[mBEEF] ordered Zr₀.₅Ti₀.₅Mn₂ (F-43m) (remark: doubtful): V/N = 14 A^3/atom
[DFT-r2SCAN] Ba₂Br₅ (Ibam), biaxially strained by -1.5% in the (001) plane: V/N = 32 A^3/atom
[WC] ordered SnSe₀.₆Te₀.₄ (Immm): V/N = 29 A^3/atom
[vdW-DF-cx] YAgSSe (Cmm2), +0.75% strain applied along the [010] axis: V/N = 22 A^3/atom
[PET-OMat-S (machine-learned potential)] delafossite CuScO2 (R-3m): V/N = 13 A^3/atom; vs experiment: volume = 12.75 Å³/atom (diffraction)
[GFN1-xTB (tight binding)] GaAl₂BP₄ (R3m): V/N = 19 A^3/atom
[DFT-HSE06] Ru₂Al (P-3m1) (remark: not the ground state): V/N = 13 A^3/atom
[r²SCAN0+SOC] In3AlSbP3 (Pmm2): V/N = 26 A^3/atom
[PET-OMAD-S (machine-learned potential)] CaF2-type cobalt disilicide: V/N = 12 A^3/atom; vs experiment: volume = 12.87 Å³/atom (diffraction)
[r²SCAN+rVV10] PtSnSb (Pmn2₁): V/N = 23 A^3/atom
[vdW-DF2] PdCo₈ (I4/mmm): V/N = 12 A^3/atom
[DFT-r2SCAN] Co₃NiCu₈ (P-3m1): V/N = 11 A^3/atom
[MS0] WMoCSi (Pmm2): V/N = 13 A^3/atom
[DFT (LDA)] Ta₃WCo₂ (Fmm2): V/N = 14 A^3/atom
[DFT-PBEsol] orthorhombic tungsten trioxide (Pbcn), -1% strain applied along the [100] axis: V/N = 14 A^3/atom; vs experiment: unstrained WO3 (P21/c): volume = 13.22 Å³/atom (diffraction)
[PET-OMAD-S (machine-learned potential)] Ba₂LaTaO₆ (R-3): V/N = 16 A^3/atom